First-principles data

1. Sr2YS3 (P-3m1, no. 164): GGA-PBEsol V/N 24 Å³ per atom
2. Ge2TiSiO8 (Pmmm, no. 47): r²SCAN V/N 9 Å³ per atom
3. YScAl4N6 (Pm, no. 6): PET-MAD-S 1.6 (machine-learned potential) V/N 10 Å³ per atom
4. Zn2Ge3O8 (C2/m): MACE-MPA-0 (machine-learned potential) V/N 11 Å³ per atom; vs measured: Zn2Ge3O8 (P4332): volume 10.65 Å³/atom (diffraction)